1. Ta2Al3 (Fdd2): PET-OMAD-S (machine-learned potential) V/N 15.9 Å^3/atom
2. AgCuAl2S4 (I-42m), (100) surface, 10.6 Å film: HSE06 EA 4.87 eV
3. SnSi13 (Imm2), neutral V_Si defect (site 4 of 7), 28-atom cell, Si-rich: r2SCAN E_form 2.64 eV
4. Nb2WCrC2 (P4mm): rVV10 DOS within ~0.4 eV of E_F 0.526 states/eV per atom
5. Ta2MoVS8 (Pmm2), Cl_S defect (next to 2 Ta and 1 V), 12.5% Cl: vdW-DF-C09 DOS within ~0.4 eV of E_F 0.465 states/eV per atom, total spin moment per cell 0.000 Bohr magnetons, highest spin moment of any atom 0.001 Bohr magnetons
6. InAl2B2As5 (R3m): PET-OMAD-S+D3(BJ) (machine-learned potential) heat of formation 0.09 eV/atom
7. digallium pentatelluride (Ga2Te5) (C2/m): r2SCAN+D4 heat of formation -0.28 eV/atom
8. Hf2Ag7Au (Amm2): r2SCAN V/N 18.2 Å^3/atom
9. CdMgZnS3 (Pm): B3PW91 (remark: doubtful: it includes the strain energy of another functional's geometry) ΔE_mix vs. R3m CdZn2S3 and R3m CdMg2S3 3.466 meV per atom
10. Sc2Cu2Zn3 (C2/m), (100) slab, 12.5 Å film: r2SCAN E_surf 1.45 J/m2
11. KZnSb (P-6m2), Li_Zn defect, 1 in 8: HSE06 (remark: doubtful: it includes the strain energy of another functional's geometry) substitution energy 0.32 eV
12. SrAg4Ge2 (Cmmm), (100) slab, 4.4 Å film: HSE06 vacuum work function 3.45 eV
13. SrMg2Rh2 (I4/mmm), Pb_Mg defect, 1 in 10: PET-MAD-S 1.6 (machine-learned potential) substitution energy -0.53 eV
14. Rb3K2CuSb2 (R-3m), Ca_Rb defect (next to 3 Cu, 4 K, 4 Rb and 3 Sb), 1 in 12: PBEsol (remark: doubtful: the moment doesn't fit the electron count, so bands are partly filled on this k-mesh) total spin moment per cell 0.750 Bohr magnetons, highest spin moment of any atom 0.111 Bohr magnetons
15. CsCaSbBr6 (P312), As_Sb defect, 25% As: HSE06 a-axis lattice constant 7.405 angstrom, unit-cell edge length c 8.085 angstrom, average bond length at the dopant site (6 nearest neighbors) 2.659 angstrom, atomic volume change ΔΩ/Ω_0 -1.432 %
16. InGa5Te3Se3 (Cm), 2D form, 1 layer: HISS (remark: doubtful) ionization potential (IP) 5.91 eV
17. TiNbPdZn (P4mm), (110) slab, 7.9 Å film: MVS vacuum work function 4.10 eV
18. Ba2Cu3O4Br2 (Fmmm), Sb_Cu defect (site 1 of 2), 1 in 9: HSE06 total spin moment per cell 7 Bohr magnetons, highest spin moment of any atom 0.718 Bohr magnetons
19. Rh (Fm-3m), (001) surface, 5.7 Å film: PBEsol E_surf 2.72 J/m2
20. MgCd2Se3 (C2/m): HSE06 a-axis lattice constant 13.18 angstrom, unit-cell parameter b 3.974 angstrom, unit-cell edge length c 11.24 angstrom, ρ_calc 6.062 g cm⁻³, mean NN distance 2.782 angstrom, conventional-cell β 115.2 degrees
21. MgCu2SnTe4 (P-42m), neutral V_Cu defect, 32-atom cell: optB88-vdW DOS within ~0.4 eV of E_F 0.412 states/eV per atom
22. karelianite (vanadium(III) oxide): r2SCAN+D3(BJ) V/N 9.9 Å^3/atom; vs measured: volume 9.91 Å³/atom (diffraction)
23. Nb5Se4 (I4/m), Cl_Se defect, 1 in 12: r2SCAN+SOC DOS within ~0.4 eV of E_F 0.524 states/eV per atom
24. SrMo2Si2C (P4/mmm), O substituting for C, 1 in 4: r2SCAN DOS within ~0.4 eV of E_F 0.484 states/eV per atom
25. Zr4Mn (I4/m): r2SCAN V/N 20.5 Å^3/atom
26. tantalum(V) nitride (Ta3N5) (Cmcm), vanadium replacing Ta (site 2 of 2), 1 in 18: r2SCAN+rVV10 substitution energy 1.62 eV
27. ZrNbAlC (P63mc), In_Al defect, 1 in 8: MS1 DOS within ~0.4 eV of E_F 0.330 states/eV per atom
28. SrMg2In9 (P4/mmm): optB88-vdW DOS within ~0.4 eV of E_F 0.463 states/eV per atom
29. YAg2Al2 (P4/nmm), (110) surface, 4.2 Å film: r2SCAN mean NN distance 2.713 angstrom, z_max − z_min of the slab's atomic positions 2.793 angstrom, minimum atomic pair distance r_min 2.593 angstrom
30. Y2ScGe2 (P4/mbm), (100) slab, 7.3 Å film: LDA DOS within ~0.2 eV of E_F 1.279 states/eV per atom
31. ZnGa4As4S (R3m), (11-20) slab, 6.0 Å film: mBEEF computed min. direct gap 0.932 eV
32. triuranium octaoxide (U3O8) (P-31m): vdW-DF-cx+U+SOC (remark: doubtful) DOS within ~0.4 eV of E_F 0.307 states/eV per atom